We ran r2SCAN on O-site N in amorphous In-Zn mixed oxide ([In]:[Zn] = 1:3) (where the host O had one 2.02 Å bond to Zn and three bonds to In of 2.11, 2.11 and 2.45 Å) (remark: a learned potential made the glass; not checked against measurements, and a related check on crystals missed; a single hole may be bound too weakly; one site in one model) and found that its (1+/0) donor level below the conduction band is 0.51 eV, its (0/1-) acceptor level below the conduction band is 0.13 eV, its (1+/0) donor level above the valence band is 0.44 eV and its (0/1-) acceptor level above the valence band is 0.82 eV.
We ran rev-vdW-DF2 on the reaction Ta(NH3)Cp(CO)* → Ta(NH2)Cp(CO)* + H* on N-terminated ε-TaN(10-11) (remark: this method puts whole depositions too far uphill) and found that its surface reaction energy ΔE, each adsorbate in its own cell is -1.50 eV.
We ran r2SCAN+rVV10 on a surface Hf atom (bonded to 6 O, and to O of the adsorbate; 1.6 Å below the adsorbate-free surface's top heavy atom; one of 2 alike) beside intact adsorbed Si(OEt)4 on hydroxylated monoclinic HfO2(-111) surface (2.3 terminal OH/nm², 2.3 bridging OH/nm²) (areal coverage of 0.76 per square nanometer) and found that its shortest Hf–O bond is 2.03 angstrom, its largest bond length d(Hf–O) is 2.26 angstrom and its substrate–adsorbate bond distance d(Hf–O) is 2.16 angstrom.
When the P21/c monoclinic phase of ZrO2 with La dopants on 6.25% of cation sites and Nb co-dopants on 6.25% (Zr28La2Nb2O64 SQS supercell, one configuration, matched to the polar phase's (001) plane at +2% biaxial strain, own lowest-energy orientation) is calculated with LDA (remark: not checked against measurements), the shortest edge length of the pseudo-cubic unit cell is 5.135 angstrom, the median of the three pseudocubic lattice parameters is 5.153 angstrom and the pseudocubic long-axis length is 5.335 angstrom.
We ran RPBE on the Σ7 (321)[-111] symmetric tilt grain boundary in fcc Au (pulled along its normal at 0 K with the lateral lattice held, 44-site bicrystal 5.1 Å across at its narrowest with boundaries 12 Å apart, 450 eV cutoff, strain counted from the clean bicrystal's length, tension positive) and found that its normal stress at 0% strain is -0.4 GPa, its normal stress at 3% strain is 2.9 GPa, its normal stress at 6% strain is 5.2 GPa, its normal stress at 9% strain is 6.7 GPa, its normal stress at 12% strain is 7.2 GPa and its normal stress at 13.5% strain is 7.2 GPa.
When the reaction Zr* + 4 F* + 4 C2H6(g) → Zr vacancy + Zr(C2H5)4(g) + 4 HF(g) at a top Zr atom (originally bonded to 6 F) on β-ZrF4(100) (1.54 nm² cell) is calculated with HSE06-D3(BJ)//r2SCAN+rVV10 (remark: r2SCAN+rVV10 missed its lab check on which materials etch), the overall reaction energy per atom removed is 12.94 eV.
We ran HSE06 on a Sb-for-Si substitution (SbSi) in α-quartz silicon dioxide (remark: this method missed its lab check) and found that its highest thermodynamically stable charge state is 1 e and its lowest stable charge state is -1 e.
We ran transition-state theory on optB88-vdW//r2SCAN+rVV10 on MoOF4 adsorbed on a full inhibitor layer of bis(dimethylamino)dimethylsilane (bound by SiMe2(NMe2)2 + H* → SiC4H12N* + C2H7N; 1.8 per nm²) on a-Al2O3 with an OH site density of 7.2 sites/nm² (cell footprint 1.11 nm²) (remark: not checked against measurements; one patch of a glass that a learned potential made; the slab has a lower form; with estimated vibrations) and found that its Arrhenius activation energy of molecular desorption at 400 °C is 1.29 eV, its 250 °C rate constant for desorption as the intact molecule, as log10(k/s⁻¹) is 5.2, its 400 °C rate constant for desorption as the intact molecule, as log10(k/s⁻¹) is 7.9 and its 550 °C rate constant for desorption as the intact molecule, as log10(k/s⁻¹) is 9.7.
When a surface W atom (bonded to 10 W, and to Ta of the adsorbate; level with the adsorbate-free surface's top heavy atom) beside reacted TaCl5 (split into Cl4Ta (on W) and Cl (on W)) on bare (110)-oriented tungsten surface (areal coverage of 0.88 per square nanometer) is calculated with r2SCAN ΔSCF on r2SCAN+rVV10 geometries (remark: its lab check passed, but had no case like this; other products may be lower), the W 4f7/2 core-electron binding energy (CEBE) from EF on a scale anchored to one measured line is 30.92 eV, the W 4f7/2 BE shift from the substrate signal is -0.47 eV, the initial-state part of BE(W 4f7/2) − BE(substrate W 4f7/2) is -0.45 eV and the core-hole screening contribution to the W 4f7/2 BE shift relative to the substrate signal is -0.02 eV.
When CCHCHCCC* dissociation into CCHCHCC* and C* on Ru(10-11) is calculated with harmonic transition-state theory on rev-vdW-DF2 (remark: this method missed its lab check on barriers), the log10 of the rate constant of the forward reaction in s⁻¹ at 200 °C is 0.8, the log10 of the rate constant of the forward reaction in s⁻¹ at 300 °C is 3.0, the log10 of the rate constant of the forward reaction in s⁻¹ at 400 °C is 4.5 and the log10(k_rev/s⁻¹) at 300 °C, per site at unit coverages is 0.0.
When a Ga atom (bonded to 4 O; 3.39 Å from the defect) at an O vacancy (charge 0; the missing O was bonded to 2 In and 1 Ga; nearest metals In at 1.6 Å, In at 1.8 Å, In at 2.7 Å, Ga at 2.8 Å and Ga at 3.4 Å) in amorphous multicomponent oxide with In, Ga and Zn cations in a mole ratio of 2:1:1 is calculated with r2SCAN (remark: such values missed their lab check; a learned potential made the glass), the C_Q(⁷¹Ga) is 24.9 MHz and the EFG asymmetry parameter η is 0.24.
When an O atom (bonded to 1 In and 3 Zn; 2.59 Å from the defect) at an O vacancy holding one H (charge +1; as H on metal; the missing O was bonded to 1 In and 3 Zn; nearest metals Zn at 1.7 Å, In at 2.2 Å, Zn at 2.4 Å, Zn at 2.5 Å and In at 3.3 Å) in In-Zn-O in the amorphous phase (In:Zn at. ratio 1:1) is calculated with LAK on r2SCAN geometries (remark: such values missed their lab check; a learned potential made the glass), the C_Q(¹⁷O) is -3.41 MHz.
We ran RPBE//r2SCAN+rVV10 on the reaction 1/2 Cl2(g) → Cl(surface) on InP(110) surface carrying 10.9 adsorbed chlorine atoms per nm², with no adsorbates beforehand (simulation cell with a 1.47 nm² cross-section parallel to the surface) (remark: r2SCAN+rVV10 missed its lab check on metals; a rebuilt layer, which a real surface needn't reach) and found that its avg. reaction energy, zero to current coverage is -1.29 eV and its coverage-averaged reaction energy, 8.2 nm⁻² → this coverage is -1.14 eV.
Measurements on Al2Sc (Fd-3m) find a = 7.58 Å (powder XRD). We ran RPBE on MgCu2-type Al2Sc and found that its a-axis length is 7.648 angstrom.
When the etch step *Cu + *Br → CuBr(g) (the Cu is an adatom, and takes Br from the terrace) on Cu(100) with 1.0 Br per nm² on its terrace (1.01 nm² cell) is calculated with rev-vdW-DF2//r2SCAN+rVV10 (remark: not checked against measurements), the E_rxn to the isolated products is 2.87 eV, the energy change of the surface reaction up to the adsorbed products, without desorption is 0.12 eV and the desorption energy of the gaseous reaction product is 2.75 eV.
When Al at a substitutional site neighboring an interstitial O atom (Al_Si–O_i) in silicon (charge 0, spin 1/2, about Cs symmetry, nucleus: O with 1 Si at 1.61 Å and 1 Al at 1.69 Å, part of the defect, 2.86 Å from the atom with the most spin) is calculated with HSE06 (remark: this charge is never the stable one; probably depends on the cell's size; sensitive to the k-mesh; rough, as it's sensitive to the k-mesh), the ¹⁷O A-tensor eigenvalue of smallest magnitude is -16.8 MHz, the intermediate-magnitude principal value of the ¹⁷O hyperfine tensor is -17.2 MHz, the ¹⁷O A-tensor eigenvalue of largest magnitude is -30.5 MHz and the core-polarisation term of the isotropic ¹⁷O HFCC is 3.50 MHz.
When an O atom (bonded to 3 In; 3.34 Å from the defect) at an O vacancy holding two H (charge +2; as one H on metal and a hydroxyl; the missing O was bonded to 2 In, 1 Ga and 1 Zn; nearest metals In at 2.0 Å, In at 2.2 Å, Ga at 2.2 Å, Zn at 2.9 Å and Ga at 3.4 Å) in amorphous multicomponent oxide with In, Ga and Zn cations in a mole ratio of 3:1:2 is calculated with LAK on r2SCAN geometries (remark: such values missed their lab check; a learned potential made the glass), the C_Q(¹⁷O) is 5.10 MHz.
We ran LDA on r2SCAN+rVV10 geometries on a Pca2_1 ZrO2 (011) slab in vacuum (8 cation layers) (polar c axis, 1 O replaced by N on the positive surface and as many H⁺ adsorbed on the negative surface per 38 Å² cell) (remark: not checked against measurements; sensitive to the arrangement of H) and found that its electron potential energy in vacuum outside the positive polar surface minus that outside the negative one is 0.20 eV.
When slip by 1/2[1-10] on the (110) plane in lead sulphide (Fm-3m, no. 225) is calculated with r2SCAN (remark: not checked against measurements; the crystal is soft or unstable, so it depends on the cell's height), the unstable stacking fault energy γ_usf with relaxation only normal to the slip plane is 364 mJ/m², the fraction of the full slip at which the generalized stacking fault energy peaks, relaxed only along the normal is 0.5 and the τ_max (relaxed only along the normal) is 3.42 GPa.
We ran HSE06 on an O vacancy near the o-Hf0.5Zr0.5O2(100)/a-SiO2 interface (interface 1 + 5.9 Å into o-Hf0.5Zr0.5O2, 1 hafnium + 2 zirconium neighbours) (remark: one site in one model; this method missed its lab check) and found that its Fermi-contact term A_iso for Zr-91, atom of highest spin density, q = -1 is 39.1 MHz.
When a Zn atom (bonded to 4 O; to 5 O without the defect; 3.40 Å from the defect) at an O vacancy (charge +2; the missing O was bonded to 1 In, 1 Ga and 2 Zn; nearest metals Zn at 1.6 Å, In at 2.3 Å, Zn at 2.3 Å, Ga at 2.7 Å and In at 3.4 Å) in amorphous InGaZnO4 (cooled at 270 K/ps) is calculated with r2SCAN (remark: not checked against measurements; a learned potential made the glass; without the cell's charged background, about 0.2 eV higher per unit of positive charge; with the core hole its sign may differ), the initial-state Zn 1s core-level binding energy shift relative to the Zn average in the defect-free film is 0.21 eV and the Zn 1s binding energy shift in the initial-state approximation, relative to the same atom without the defect is 0.57 eV.
We ran ωB97X-D3(BJ) on the pre-reactive complex of the abstraction GaF3 + H → GaF2 + HF in the gas phase (S = 1/2) and found that its relative entropy at 298 K and 1 bar (vs. separated reactants) is -77.9 J/(mol K), its length of the additional Ga-H bond between the two reactants is 2.21 angstrom, its Ga-H Mayer bond order (extra bond between the reactants) is 0.20, its sum of Hirshfeld charges on the atoms of the first reactant is -0.15 e and its fragment spin population of reactant 1 is 0.22.
We ran LC-ωPBE-D3(BJ)/SMD//B3LYP-D4 on the aqueous reaction H2O2 + H12Si6 (SMILES [SiH2]1[SiH2][SiH2][SiH2][SiH2][SiH2]1) → H2O + H12OSi6 (SMILES O1[SiH2][SiH2][SiH2][SiH2][SiH2][SiH2]1) (undissociated solutes at 1 mol L⁻¹ in pure water, no explicit solvent molecules) (remark: checked against only a few measurements) and found that its reaction free energy at 25 °C is -465.8 kJ/mol.
We ran rev-vdW-DF2//r2SCAN+rVV10 on the removal of one surface atom as MoOCl4(g) on Mo(110) + 0.5 ML O (2×1, 3-fold hollow) + 10.7 Cl(ads) per nm² (simulation cell with a 1.12 nm² cross-section parallel to the surface) (remark: not checked against measurements; a rebuilt layer, which a real surface needn't reach; an upper bound) and found that its energy cost of removal at the easiest site found, with any ligands abstracted from the surface is 2.26 eV.
We ran optB88-vdW//rev-vdW-DF2 on SiH3I on the Si/Ti-terminated (0001) surface of Ti5Si3 (remark: the same calculation in rev-vdW-DF2 missed its lab check; the program warned about an electronic state; an adsorbate has partly split) and found that its E_ads (negative if bound) is -2.79 eV and its formation energy referenced to gas-phase SiH4, HI and H2 is -3.46 eV.
We ran PBEsol ΔSCF on r2SCAN+rVV10 geometries on a surface Ti atom (bonded to 8 Si, and to Cl and Al of the adsorbate; 0.1 Å above the adsorbate-free surface's top heavy atom) beside reacted AlCl3 (inserted into a surface bond) on bare C54-phase TiSi2(001) (areal coverage of 0.64 per square nanometer) (remark: its lab check passed, but had no case like this; the thin slab distorts; the surface is metastable, as it has a lower form; its calibration, in a metal, may not carry over; other products may be lower) and found that its Ti 2p3/2 core-electron binding energy (CEBE) from EF on a scale anchored to one measured line is 454.09 eV.
We ran r2SCAN+rVV10 on a C atom (bonded to 2 H, C and S) of intact adsorbed BuSH on bare CoSi2(111) slab whose topmost trilayer is Si–Co–Si (areal coverage of 0.91 per square nanometer) and found that its d(C–H) is 1.09 angstrom, its r(C-C) is 1.52 angstrom, its d(C–S) is 1.85 angstrom and its vertical offset Δz from the highest non-H atom of the pre-adsorption surface is 2.8 angstrom.
We ran ωB97M-V//ωB97X-D3(BJ) on the fragmentation of gaseous RuOF⁺ to RuO⁺ and a neutral F atom (remark: not checked against measurements; a ground state's spin is unsure) and found that its dissociation energy at 0 K is 4.01 eV.
When Cu in place of one Al atom 4.2 Å below the Al/Ru-terminated RuAl(110) surface is calculated with RPBE on rescaled rev-vdW-DF2 geometries (remark: the same calculation in rev-vdW-DF2 missed its lab check on pure metals), the substitution energy E_sub (Cu on the Al site, elemental solid reference states) is 2.17 eV.
We ran r2SCAN ΔSCF on r2SCAN+rVV10 geometries on a C atom (bonded to 3 H and O; one of 4 alike) of intact adsorbed Hf(OMe)4 on β-Si3N4 (0001) with surface densities of 6.0 nm⁻² for NH2 and 6.0 nm⁻² for NH (areal coverage of 0.67 per square nanometer) (remark: its lab check passed, but had no case like this) and found that its C 1s BE (vs. E_vac of the adsorbate-free surface, one-point calibration to experiment) is 290.42 eV.
We ran PBE0-D3(BJ) on the gas-phase reaction PdMe2(tmeda) → PdMe(tmeda) + Me (tmeda: tetramethylethylenediamine) and found that its R(Pd-C_LG) in the reactant, LG = leaving group is 2.015 angstrom, its Wiberg-Mayer bond order to the leaving group (total) is 0.73, its reciprocal of the compliance constant of the bond that breaks is 221 N/m, its q_Bader(LG), reactant (LG = leaving group) is -0.27 e and its unrelaxed electronic dissociation energy is 307 kJ/mol.
We ran r2SCAN molecular dynamics on the Ge primary knock-on atom (PKA) in germanium (Fd-3m, no. 227) (coordination 4 Ge, 144-atom box, 0 K, recoil angle ≈3° to [100] and 52° to a PKA-to-neighbor bond vector, impact parameter b = 1.9 Å for Ge 1.5 Å ahead) and found that its greatest distance of the primary recoil atom from its original site for an initial kinetic energy of 6.91 eV is 1.67 angstrom, its greatest distance of the primary recoil atom from its original site for an initial kinetic energy of 8.29 eV is 2.36 angstrom, its greatest distance of the primary recoil atom from its original site for an initial kinetic energy of 9.95 eV is 3.05 angstrom, its greatest distance of the primary recoil atom from its original site for an initial kinetic energy of 11.9 eV is 3.45 angstrom, its greatest distance of the primary recoil atom from its original site for an initial kinetic energy of 14.3 eV is 3.79 angstrom and its greatest distance of the primary recoil atom from its original site for an initial kinetic energy of 15.7 eV is 4.37 angstrom.